Crystal  Symmetry  Case  Functional  Remark  Result  observed
NiAg3Cu4  Cm  -  SevenNet-l3i5 (machine-learned potential)  -  atomic volume 14.2 Å3/atom  -
4Hc-tantalum(IV) selenide  -  2D sheet, 1 monolayer  LDA  doubtful: it includes the strain energy of another functional's geometry  E_form -0.77 eV per atom  -
SnSi3  No. 160  (11-20) surface, d_slab = 4.0 Å, hydrogen termination  RPBE  -  CBM depth below vacuum 2.82 eV  -
IrNi2Au  Pmmm  -  PBE  -  atomic volume 13.6 Å3/atom  -
nickel monosilicide (NiSi)  -  film with its surfaces parallel to the (100) planes, approximately 10 Å thick  LDA  -  near-Fermi-level density of states (DOS, window half-width ≈ 0.2 eV) 0.422 states/eV per atom  -
GeHf3Sn2N8  No. 6  -  PBE  doubtful: the cell and its end members may not have kept one structure  formation energy referenced to the Pm phases of GeSn5N8 and GeHf5N8 11.26 meV/atom  -
Ag3Sn  Pmmn  -  revPBE  -  near-Fermi-level density of states (DOS, window half-width ≈ 0.2 eV) 0.258 states/eV per atom  -
2H-aluminium nitride  -  (10-10) surface, thickness t = 8.1 Å  PBEsol  -  ionization energy 5.78 eV  AlN (P63mc): ionisation energy = 9.5 eV (air-exposed epitaxial film, unchanged after sputter and anneal, synchrotron ARUPS)
CaHfO2F2  No. 160  -  LDA  -  lattice parameter a 3.653 Å; c 18.06 Å  -
rock-salt thorium nitride  -  Cl_N defect, site fraction 1/16  r2SCAN  -  lattice parameter a 5.199 Å; average nearest-neighbor distance at the 6-coordinate dopant site 2.745 Å; relative change in volume per atom 1.744 %  -
FeGeSi  Ima2  -  SevenNet-0 (machine-learned potential)  -  atomic volume 13.4 Å3/atom  -
hcp Y  P63/mmc  (10-10) surface, 15.6 Å film  LDA  -  workfunction 3.45 eV  Y (P63/mmc): work function = 3.1 eV (photoelectric measurement)
lead dibromide (PbBr2)  No. 164  2D sheet, 1 monolayer  PBE0@PBE  -  ionization energy 8.02 eV  -
epsilon-indium(II) selenide  No. 187  2D sheet, layer count 3  optB88-vdW  -  ionization energy 5.79 eV  -
AgCu4Al5  No. 8  (010) surface, thickness t = 8.2 Å  SevenNet-0 (machine-learned potential)  -  surface energy per unit area 0.93 J m⁻²  -
Sn2S3Se  No. 12  As_S defect (site 2 of 3), doped with 8.33% arsenic  LDA  doubtful  net spin magnetisation per cell 0.000 Bohr magnetons; highest spin moment of any atom 0.000 Bohr magnetons  -
ZrTiN2  No. 166  (10-10) surface, thickness t = 4.5 Å  PBE  -  near-Fermi-level density of states (DOS, window half-width ≈ 0.2 eV) 0.473 states/eV per atom  -
TaMoN2  Imm2  (100) surface, 5.8 Å film  PBEsol  -  surface energy per unit area 2.78 J m⁻²  -
TaNbCN  No. 160  -  PBE  -  lattice parameter a 3.153 Å; c 15.51 Å; ρ_calc 11.19 g/cm^3; nearest-neighbor distance averaged over all atoms 2.194 Å; separation of the closest pair of atoms 2.167 Å  -
TiZr2S6  -  2D sheet  PBEsol  -  CBM depth below vacuum 5.60 eV  -
Na2ZnGeO4  No. 12  In_Zn defect, site fraction 1/4  BLYP  doubtful: it includes the strain energy of another functional's geometry  substitutional energy 1.32 eV  -
Al6Sb2PAs3  No. 157  -  PBEsol  -  E_form -0.32 eV per atom  -
PdAl2  No. 225  (111) surface, thickness t = 10.3 Å  AM05  -  calculated bandgap energy 0.00 eV  -
MnFeNi2  No. 119  -  PBE  -  near-Fermi-level density of states (DOS, window half-width ≈ 0.2 eV) 0.757 states/eV per atom; mean carrier speed at the Fermi energy 2.941 10⁵ m/s; spin polarization around the Fermi energy -32.58 %; highest spin moment of any atom 3.262 Bohr magnetons  -
Pd2GeSi  No. 11  Zn_Si defect, doped with 25% zinc  PBEsol  -  near-Fermi-level density of states (DOS, window half-width ≈ 0.4 eV) 0.246 states/eV per atom  -
LuSF  No. 166  Zr_Lu defect (next to 6 S), doped with 25% zirconium  PBEsol  -  lattice parameter a 3.822 Å; c 24.84 Å; average nearest-neighbor distance at the 6-coordinate dopant site 2.626 Å; relative change in volume per atom -2.914 %  -
IrPtGeSi  No. 11  (010) surface, thickness t = 3.7 Å  PBE  -  nearest-neighbor distance averaged over all atoms 2.378 Å; slab thickness between the outermost nuclei 3.040 Å; separation of the closest pair of atoms 2.335 Å  -
L21 MnCo2Ge  -  -  optB86b-vdW  -  near-Fermi-level density of states (DOS, window half-width ≈ 0.4 eV) 0.411 states/eV per atom; spin polarization around the Fermi energy 54.62 %; highest spin moment of any atom 2.973 Bohr magnetons  ordered moment = 3.25 μB (for Mn, XMCD)
orthorhombic LaTiO3  Pnma  (001) surface, 11.0 Å film  PBE  -  near-Fermi-level density of states (DOS, window half-width ≈ 0.2 eV) 0.390 states/eV per atom  -
thenardite (anhydrous sodium sulfate)  -  (010) surface, thickness t = 4.9 Å  PBEsol  -  ionization energy 6.40 eV  -
ScAlN2  No. 123  (110) surface, thickness t = 8.7 Å  PBE  -  nearest-neighbor distance averaged over all atoms 2.081 Å; slab thickness between the outermost nuclei 6.593 Å; separation of the closest pair of atoms 1.985 Å  -
diarsenic trisulfide (As2S3)  No. 12  Si_As defect (6-fold site), site fraction 1/12  PBE+D3(BJ)  -  calculated largest energy gap near the Fermi level 0.813 eV; calculated highest occupied to lowest unoccupied eigenvalue gap 0.000 eV  undoped As2S3 (amorphous): optical gap = 2.4 eV (298 K, Tauc gap, approximate, optical absorption)